crystal; space group; system; functional; remark; calculated electronic band gap [eV]; expt.
Sc3AlO; Pmmm; -; GGA-PBEsol; -; 0.00; -
ZrTiPt; P4/nmm; -; HSE; -; 0.00; -
BaZn3Si; R3m; keeping the BaAu3Si lattice; HSE; -; 0.00; -
Be2GeSiP4; I-4; -; PBE0; -; 2.23; -
BeCd2Te3; P3m1; (0001)-plane biaxial strain: -1.2%; HSE; -; 1.85; -
Rb2GeClBr3; Immm; -; SCAN; -; 1.41; -
InAlAsSb; Pmm2; at 1 GPa; HSE; -; 0.88; -
herzenbergite (SnS); -; (100)-plane biaxial strain: -2%; HSE; -; 1.06; unstrained SnS (Pnma): band gap = 1.01 eV (powder, diffuse reflectance spectroscopy)
Ga5NP3As; R3m; -; HSE; -; 0.00; -
CaZn2Se3; P3m1; -; sX-LDA; -; 2.09; -
Lu2AgO2; I4/mmm; -; HSE; -; 0.00; -
SrAuCuGe2; I-4m2; (001)-plane biaxial strain: +0.75%; HSE; -; 0.00; -
Sc4N2SbTe; P-6m2; -; HSE; -; 0.00; -
Zr3SSe5; P3m1; under an applied pressure of 2 GPa; WC; doubtful: the gap is so narrow that the bands may be crossed or inverted; 0.08; -
ScZrNi2; Fm-3m; -; DFT-LDA; -; 0.00; -
LaNb2Ru3; P4/mmm; -; vdW-DF3-opt2; -; 0.00; -
BiSb3O8; C2; +3% biaxial strain in the (001) plane; B3LYP; -; 3.94; -
PbCdSnSe3; P3m1; -; CAM-B3LYP; -; 2.83; -
Sr2Rh3Al; R-3m; on the lattice of Ca2Rh3Al; HSE; -; 0.00; -
HfW2Si6; C222; -; HSE; -; 0.00; -
MgCdO2; R-3m; +1% biaxial strain in the (0001) plane; DD-PBE0; -; 3.13; -
Sr2PtAl; R3m; -; AM05; -; 0.00; -
MgAl; Pm-3m; -; GGA-PBEsol; -; 0.00; MgAl (phase not stated): band gap = 0 eV (metallic, no gap)
InAl4Sb5; Cm; -; OFR2; -; 1.22; -
MgSn2Bi2; Cmc2_1; -; TASK; -; 0.00; -
RuPt3; Pm-3m; -; DFT-LDA; -; 0.00; -
HfZrLiZn; P4mm; -; WC; -; 0.00; -
Ta8Pd; I4/mmm; under an applied pressure of 3 GPa; TM; -; 0.00; -
ZrS2; R-3m; under an applied pressure of 1 GPa; HSE06+D3(BJ); -; 1.06; ZrS2 (P-3m1) at ambient pressure: band gap = 1.82 eV
Mg3CdZn2S6; P3m1; -; GGA-PBEsol; -; 1.83; -
YMgGa; P6_3mc; under an applied pressure of 4 GPa; HSE; -; 0.00; -
Cu3PS4; Pmn21; -1.5% biaxial strain in the (010) plane; HSE; -; 2.31; -